DFT results

| formula | space group | system | method | remark | result | measured |
|---|---|---|---|---|---|---|
| Ba₂SrCaO₄ | P2/m | - | GGA-PBEsol | - | transverse speed of sound in a polycrystal 2.937 km/s; elastic Debye temperature 372.6 K | - |
| HfTaNbC₃ | P3m1 | +1.2% (11-20) biaxial strain | GGA-PBEsol | - | computed band gap 0.0 eV | - |
| Ge2N2O | Cmc21 | +0.8% biaxial strain in the (001) plane | r²SCAN | - | volume 14 Å³/atom | unstrained Ge2N2O (Cmc21): volume = 13.68 Å³/atom (diffraction) |
| Rb₄BeP₂ | R-3m | - | DSH | - | computed smallest direct gap 2.437 eV | - |
| AgInSn₂ | P4/mmm | - | LDA | - | energy of formation 0.0 eV/atom | - |
| Hf₂N₂O | I4/mmm | - | r²SCAN | - | volume 17 Å³/atom | - |
| Pd₃FeZn₂ | P4/mmm | - | GGA-PBEsol | - | density of states within about 0.2 eV of the Fermi level 0.456 states/eV per atom; spin polarisation near the Fermi level -50.43 %; shear modulus (Hill average) 69.95 GPa; Young's modulus (Hill average) 185.2 GPa; elastic constant C11 275.7 GPa; elastic constant C12 99.01 GPa | - |
| AcCuTeO₆ | P312 | [11-20], [0001] shear strain component = +1.2% | MACE-MPA-0 (machine-learned potential) | - | energy relative to the unstrained cell 0.298 meV/atom; shear stress 0.562 GPa | - |
| SnGeS4 | I-4 | +3% biaxial strain in the (100) plane | sX-LDA | - | computed smallest direct gap 2.738 eV; energy relative to the unstrained cell 10.30 meV/atom; mean in-plane stress, positive in tension 1.587 GPa | - |
| Ta₂Se | P4/nmm | +0.8% uniaxial strain parallel to [100] | rVV10 | without LO-TO splitting | top optical phonon 204 cm-1 | - |
| Mg5Se2Te3 | I-4m2 | +1.6% uniaxial strain along [001] | LDA | - | energy relative to the unstrained cell 0.576 meV/atom; uniaxial stress, positive in tension 0.381 GPa | - |
| WRuIr₂ | Amm2 | - | HSE | - | density of states within about 0.2 eV of the Fermi level 0.316 states/eV per atom | - |
| NaSc2BiO6 | R3 | at 16 GPa | revPBE0+SOC | - | volume 12 Å³/atom | - |
| SrCoCu₂O₄ | P4/mmm | - | r²SCAN | doubtful: the cell isn't fully relaxed | computed band gap 0.0 eV | - |
| MgSi₄ | I4/m | - | r²SCAN | - | computed band gap 0.0 eV | - |
| TaPtGe | P2₁/m | - | BEEF-vdW | - | energy of formation -0.3 eV/atom | - |
| MgSiO₃ | R3c | - | SOGGA11-X | - | computed smallest direct gap 9.978 eV | MgSiO3 (enstatite, Pbca): band gap = 8.8 eV (300 K, normal-incidence specular reflectance) |
| YBS3 | C2/m | - | GGA-PBEsol | - | lowest optical phonon at the zone centre (negative if imaginary) 108.0 cm⁻¹; mean electronic relative permittivity 7.925; long-wavelength refractive index (mean over directions) 2.815 | - |
| CrCu₃ | Fm-3m | - | r²SCAN | not the ground state; without LO-TO splitting | top optical phonon 255 cm-1 | - |
| Mg3Pt2ZnSi2 | P3m1 | - | GGA-PBEsol | without LO-TO splitting | top optical phonon 342 cm-1 | - |
| VPd₃ | R-3m | - | r²SCAN | - | lattice constant a 5.485 Å; lattice constant c 6.720 Å; density 10.54 g/cm³; mean distance to the nearest neighbour 2.742 Å; mean distance from V to its 12 nearest neighbours 2.743 Å | - |
| Ga₄P₃As | P3m1 | +0.5% (11-20) biaxial strain | GGA-PBEsol | doubtful | static permittivity 13 | - |
| L10 AuCu | - | +1% uniaxial strain parallel to [110] | PET-OMat-S (machine-learned potential) | - | lowest optical phonon at the zone centre (negative if imaginary) 148.0 cm⁻¹ | - |
| Mg₂SSe | R-3m | - | HSE | - | computed band gap 2.9 eV | - |